Simulation summary

InGa2B2Bi5 (R3m) by BEEF-vdW → volume 30 Å³ per atom
Pb2SrBaSb2O (Imm2) by hybrid DFT (HSE06) → calculated band gap 0.6 eV
Mg6Ir2Rh (P-3m1) by DFT (r2SCAN) → phonon-limited resistivity at 300 K 10 μΩ cm
Mg2PH (R-3m) by SCAN (remark: doubtful) → hole mass (harmonic mean over directions) 0.483 m_e
orthorhombic WP, uniaxially strained by -2% along [100] by DFT-PBEsol → volume 14 Å³ per atom; vs lab value: unstrained WP (Pnma): volume 14.39 Å³/atom (diffraction)
Al2Cu2S3Te (C2), +0.75% biaxial strain parallel to (100) by hybrid DFT (HSE06) → calculated smallest direct gap 2.363 eV
PbSiC (Imm2) by DFT (r2SCAN) → density 7.258 g/cm³, mean distance to the nearest neighbour 2.183 Å, lattice constant b 3.899 Å, mean distance from the Pb site to its first shell of neighbours 2.319 Å
Mg6SeTe5 (R3), +1% biaxial strain parallel to (10-10) by DFT-PBEsol → volume 32 Å³ per atom
Ti-Zn-Pb compound Ti2ZnPb (P4/mmm) by DFT (LDA) → density of states within about 0.2 eV of the Fermi level 0.775 states/eV per atom, mean Fermi velocity 3.581 10⁵ m/s
Zn2PN3 (Cmc21) by DFT (r2SCAN) → lattice constant a 9.329 Å, lattice constant b 5.448 Å, lattice constant c 4.931 Å, density 5.400 g/cm³, mean distance to the nearest neighbour 1.756 Å, shortest distance from P to its first shell of neighbours 1.613 Å; vs lab value: a = 9.418, b = 5.44, c = 4.948 Å (powder X-ray diffraction, on the paper's own axes)
Ta-Al compound Ta3Al2 (P4/mbm) by optB88-vdW → density of states within about 0.2 eV of the Fermi level 0.327 states/eV per atom
ZrTiAg2Si4 (P4mm) by DFT (LDA) → volume 15 Å³ per atom